First-principles data

r2SCAN gives the (0001) surface plane of Th-Tc compound ThTc2 (space group No. 194) a γ_surf of 1.8 J m⁻².
PBE predicts that lithium aluminum boride (LiAl2B6) (space group No. 191) has a shear modulus of elasticity of 122 GPa and an elastic modulus of 296 GPa.
HSE06 gives TiAs2Se2S3 (space group No. 5) a calculated Eg^dir of 0.91 eV.
HSE06 gives MgGe(BO3)2 (space group No. 148) a ΔHf of -2.4 eV atom⁻¹.
r2SCAN predicts that GaO(OH) (space group Pca21) has an average volume per atom of 8 Å³ per atom. When GaO(OH) (Pnma) is measured, the volume is 8.22 Å³/atom (293 K, diffraction).
r2SCAN gives the (111) surface plane of Ce-Os compound CeOs2 (space group No. 227) a vacuum work function of 2.7 eV.
r2SCAN predicts that manganese indium antimonide (MnInSb2) (space group No. 122) has a ρ of 5.31 g/cc, a decomposition energy (negative if stable) of 179 meV per atom, a cohesive energy per atom of 2.74 eV atom⁻¹ and an electronic density of states at the Fermi level N(EF) of 0.30 per eV per atom.
r2SCAN predicts that iron nitride (Fe8N) (space group No. 139) has a ρ of 7.58 g/cc, a decomposition energy (negative if stable) of -27 meV per atom, a cohesive energy per atom of 4.74 eV atom⁻¹ and an electronic density of states at the Fermi level N(EF) of 0.36 per eV per atom. In experiments on it, the density is 7.41 g/cm³ (α'').
r2SCAN gives the Fe-Co compound FeCo7 (space group No. 225) a ΔHf of 0.0 eV atom⁻¹.
r2SCAN predicts that zirconium titanium boride (Zr6Ti7B16) (space group No. 166) has a ρ of 5.42 g/cc, a decomposition energy (negative if stable) of 37 meV per atom, a cohesive energy per atom of 6.61 eV atom⁻¹ and an electronic density of states at the Fermi level N(EF) of 0.24 per eV per atom.
GW (G0W0@r2SCAN) gives Zn4B6O13 (space group No. 217) a calculated energy band gap of 6.6 eV. In the lab, Zn4B6O13 (I-43m) shows a band gap of 5.71 eV (UV cutoff edge in transmission).
r2SCAN+rVV10 gives cesium cobalt sulfide (CsCo2S2) (space group No. 139) (remark: the magnetic order is undecided) a total magnetic moment per atom of 0.0 μ_B/atom.
r2SCAN predicts that the Hf-Co-Ga compound Hf2CoGa8 (space group No. 123) has a shear modulus of elasticity of 47 GPa and an elastic modulus of 125 GPa.
r2SCAN+rVV10 predicts that ReClF4 (space group Cm) has a total magnetic moment per atom of 0.0 μ_B/atom.
r2SCAN+U gives magnesium vanadium oxide (MgV2O3) (space group No. 193) a maximum local moment m_max of 2.14 μB, a net magnetization of 0.00 T and a magnetic energy difference ΔE = E_other − EFM (lowest-energy other order) of -485 meV per magnetic atom.
HSE06 predicts that As2S3 (space group C2) has a calculated Eg^dir of 2.27 eV. Experiment gives As2S3 (phase not stated) a smallest direct gap of 2.9 eV (single crystal, 10 K, strong direct-transition edge, optical absorption).
r2SCAN+rVV10 predicts that ThCl4 (thorium tetrachloride) (space group No. 88) has a ρ of 4.70 g/cc, a decomposition energy (negative if stable) of -365 meV per atom and a cohesive energy per atom of 4.91 eV atom⁻¹. In the lab, ThCl4 (I41/a) shows a density of 4.64 g/cm³ (tetragonal). In the lab, ThCl4 (I41/amd) shows a cohesive energy of 4.75 eV per atom (heats of formation).
r2SCAN+D4 predicts that copper tantalum sulfide (CuTaS3) (space group No. 62) has an average volume per atom of 20 Å³ per atom. Experiment gives it a volume of 19.80 Å³/atom (diffraction).
r2SCAN+rVV10 predicts that Ag3IBr2 (space group No. 47) has a ΔHf of -0.4 eV atom⁻¹.
r2SCANh gives chalcopyrite Ga2AsP a total magnetic moment per atom of 0.0 μ_B/atom.
PBE gives Mn2Au5 (space group C2/m) a calculated energy band gap of 0.0 eV.
r2SCAN+rVV10 predicts that Cs4TaSbCl12 (space group No. 123) has an average volume per atom of 31 Å³ per atom.
r2SCAN gives Ti2GeH (space group No. 140) a shear modulus of elasticity of 105 GPa and an elastic modulus of 255 GPa.
r2SCAN+U+rVV10 gives silver tungsten fluoride (AgWF8) (space group No. 186) a maximum local moment m_max of 0.37 μB, a net magnetization of 0.00 T and a magnetic energy difference ΔE = E_other − EFM (lowest-energy other order) of -43 meV per magnetic atom.